Within HSE06 hybrid DFT, cadmium tin phosphide chalcopyrite is found to have a lowest optical phonon frequency at Γ (imaginary shown as negative) of 62.42 cm^-1.
Within rVV10, NiPTe (P3m1) is found to have a D(E) averaged from about 0.4 eV below to about 0.4 eV above E_F of 0.500 states/eV per atom.
Within PBEsol+DMFT, Pd₃Al (No. 71) is found to have a largest long-lived d-shell local moment in the paramagnetic state of 0.016 Bohr magnetons, a largest instantaneous d-electron local moment of 0.696 Bohr magnetons and an effective mass enhancement of 1.037.
Within r2SCAN meta-GGA, KTlCu4Nb2S8 (Pm) (+2% biaxial strain in the (100) plane, other dimensions held) is found to have a calculated bandgap of 1.76 eV.
Sr₂Se₃ (No. 109) was studied in r2SCAN meta-GGA (remark: without LO-TO splitting), where its highest phonon wavenumber at q = 0 (without LO–TO splitting) equals 261 cm^-1.
Within DFT (PBEsol), Sr₂SiF₈ (No. 12) (uniaxial strain ∥ [001]: +2%) is found to have an energy difference ΔE with respect to the unstrained lattice of 1.846 meV atom⁻¹ and a longitudinal stress in uniaxial tension (+) or compression (−) of 2.063 GPa.
Within r2SCAN meta-GGA, MoAl₅ (No. 189) is found to have a mean atomic volume of 15.3 Å^3/atom. In experiments on MoAl5 (R-3c), the volume is 15.47 Å³/atom (diffraction).
Cu₂GeSTe₂ (No. 44) was studied in BEEF-vdW, where its D(E) averaged from about 0.2 eV below to about 0.2 eV above E_F equals 0.308 states/eV per atom.